Computed values

According to GGA-PBE, Ta2BP (R-3m) (remark: doubtful: it includes the strain energy of another functional's geometry) has a ΔEf of -0.65 eV per atom.

According to GGA-PBE, NbW2Mo3C6 (P3m1) has a ΔEf of -0.20 eV per atom.

At the PET-MAD-S 1.6+D3(BJ) (machine-learned potential) level, lithium iodide (P6_3mc) shows a ΔEf of -1.58 eV per atom. When LiI (Fm-3m) is measured, the formation enthalpy is -64.8 kcal/mol (single crystal, 298 K).

According to GGA-PBE, potassium tetrachloroaurate(III) (P2_1/c) has a ΔEf of -0.96 eV per atom. Experimentally, KAuCl4 (P21/c) has a formation enthalpy of -609 kJ/mol (isoperibol solution calorimetry).

At the PW91 level, SnSi4C3Ge2 (P3m1) (remark: doubtful: it includes the strain energy of another functional's geometry) shows a ΔEf of 0.40 eV per atom.

At the r²SCAN level, Cu4Bi3SbS8 (Pm) shows a ΔEf of -0.37 eV per atom.

According to PBE+D3(BJ), NbMoSe4 (Cm) has a ΔEf of -0.77 eV per atom.

At the LDA level, KRbSn2O3 (R-3m) shows a ΔEf of -1.65 eV per atom.

According to GGA-PBE, TaWSSe3 (P3m1) (remark: doubtful: it includes the strain energy of another functional's geometry) has a ΔEf of -0.72 eV per atom.

According to optB88-vdW, Ru3Ni2Si10 (Immm) (remark: doubtful: it includes the strain energy of another functional's geometry) has a ΔEf of -0.23 eV per atom.

According to SCAN, beta-silicon nitride (P6_3/m) (remark: doubtful: it includes the strain energy of another functional's geometry) has a ΔEf of -1.34 eV per atom. In experiments on it, the formation enthalpy is -828 kJ/mol (powder, 298.15 K, fluorine combustion calorimetry).

At the r²SCAN level, ordered Sn0.5Ge0.5Bi2Te4 (Cm) (remark: doubtful: it includes the strain energy of another functional's geometry) shows a ΔEf of -0.22 eV per atom.